First-principles data

AM05 run on CuAu-type IrNb finished: C33 = 477 GPa, C44 = 150 GPa, C66 = 52.6 GPa
RPBE run on alpha-B3BiO6 in C2 (remark: it relaxed far from the starting structure) finished: bulk modulus B0 = 47 GPa; vs expt.: bulk modulus = 38 GPa (high-pressure powder XRD)
r2SCAN+rVV10 run on bcc Fe in Im-3m finished: C33 = 233 GPa, C44 = 104 GPa, C66 = 104 GPa; vs expt.: C44 = 116 GPa (α, 298 K)
hybrid DFT (HSE06) run on beta-Ga2O3 in C2/m finished: computed direct band gap = 4.17 eV; vs expt.: smallest direct gap = 4.9 eV (β, ARPES)
HSEsol run on Ca3Cr2O12Si3 in Ia-3d finished: spin moment at the Cr site = 2.44 Bohr magnetons
r2SCAN with independent particles and r2SCAN's gap run on cristobalite-type BPO4 in I-4, on the r2SCAN structure finished: high-frequency dielectric constant ε∞ = 2.61; vs expt.: electronic permittivity = 2.7 (tetragonal I-4, single crystal, in the basal plane, 300 K, FTIR reflectivity)
r2SCAN+D3 run on Ru3Sn7 in Im-3m finished: length of lattice vector a = 9.351 Å; vs expt.: a = 9.353 Å (293 K, diffraction)
revPBE run on Ge finished: length of lattice vector a = 5.801 Å; vs expt.: a = 5.657 Å (fcc lattice)
OFR2 run on GeTe4Zr in Cmc21 finished: heat of formation = -0.6 eV/atom
r2SCAN0 run on double perovskite Ca3O6W finished: computed energy band gap = 5.9 eV; vs expt.: band gap = 3.6 eV (powder, diffuse reflectance)
B3LYP run on chalcopyrite CuGaTe2 in I-42d finished: bulk modulus B0 = 44 GPa; vs expt.: bulk modulus = 44 GPa (chalcopyrite)
PBE0 run on MnNb2O6 in Pbcn finished: length of lattice vector a = 14.447 Å, unit-cell parameter b = 5.784 Å, c-axis lattice parameter = 5.066 Å; vs expt.: a = 14.424, b = 5.761, c = 5.084 Å (diffraction, on the paper's own axes)
evGW0 run on B1 BrK, r2SCAN+rVV10 optimized structure finished: computed direct band gap = 7.90 eV; vs expt.: band gap = 7.4 eV (rock salt, mostly low-temperature values)
DFT (PBE) run on AlN3Ti4 MAX phase finished: C33 = 363 GPa, C44 = 157 GPa, C66 = 152 GPa
LAK run on fluorite-type F2Pb finished: heat of formation = -2.8 eV/atom; vs expt.: formation enthalpy = -675.99 kJ/mol (beta, 298.15 K)
LAK run on B4Li2O7 in I41cd finished: length of lattice vector a = 9.461 Å, c-axis lattice parameter = 10.482 Å; vs expt.: a = 9.47, c = 10.26 Å (tetragonal)